{"formula": "Y-123 (Ba2Cu3O7Y)", "xc": "DFT (PBEsol)", "ΔHf [eV atom⁻¹]": -1.91, "expt.": "formation enthalpy = -2660 kJ/mol, or -2.12 eV/atom (solution calorimetry)"}
{"formula": "CuRbSe3Zr", "sg": "Cmcm, #63", "xc": "HSE06+D3", "ΔHf [eV atom⁻¹]": -1.32}
{"formula": "Bi4CsTe6", "sg": "C2/m, #12", "xc": "r2SCANh", "ΔHf [eV atom⁻¹]": -0.44}
{"formula": "gamma′-Fe4N", "sg": "Pm-3m", "case": "on the r2SCAN structure", "xc": "RPA", "ΔHf [eV atom⁻¹]": -0.07, "expt.": "formation enthalpy = -2.55 kcal/mol (298 K)"}
{"formula": "Cs3Cu2I5", "sg": "Pnma", "xc": "r2SCAN0", "ΔHf [eV atom⁻¹]": -1.31}
{"formula": "Cl3In", "sg": "C2/m, #12", "xc": "r2SCAN0", "ΔHf [eV atom⁻¹]": -1.43, "expt.": "formation enthalpy = -537 kJ/mol (298 K)"}
{"formula": "rock-salt EuTe", "xc": "DFT (PBE)", "ΔHf [eV atom⁻¹]": -1.69, "expt.": "formation enthalpy = -389.9 kJ/mol, or -2.021 eV/atom"}
{"formula": "InLi", "sg": "Fd-3m, #227", "xc": "B3LYP", "ΔHf [eV atom⁻¹]": -0.35}
{"formula": "B2 AgLa", "xc": "DFT-LDA", "ΔHf [eV atom⁻¹]": -0.22}
{"formula": "CrNaO6Si2", "sg": "C2/c, #15", "xc": "r2SCAN+D3", "ΔHf [eV atom⁻¹]": -2.81}
{"formula": "BNaO2", "sg": "R-3c, #167", "xc": "r2SCAN+D3", "ΔHf [eV atom⁻¹]": -2.46, "expt.": "formation enthalpy = -231.7 kcal/mol"}
{"formula": "Ca4Al6WO16", "sg": "I-43m", "xc": "r2SCAN+rVV10", "ΔHf [eV atom⁻¹]": -3.19}
{"formula": "beta-BiKSe2", "xc": "HSE06 hybrid DFT", "ΔHf [eV atom⁻¹]": -0.84}
{"formula": "delta-MoN", "sg": "P63mc", "xc": "B3LYP", "ΔHf [eV atom⁻¹]": -0.32, "expt.": "MoN (phase not stated): formation enthalpy = -17 kcal/mol"}
{"formula": "P-phase NaNbO3", "sg": "Pbcm, #57", "xc": "SCAN", "ΔHf [eV atom⁻¹]": -2.77, "expt.": "formation enthalpy = -1325 kJ/mol (rhombic, 298 K)"}
{"formula": "Y3Ga5O12", "sg": "Ia-3d", "xc": "HSE06+D3", "ΔHf [eV atom⁻¹]": -2.77}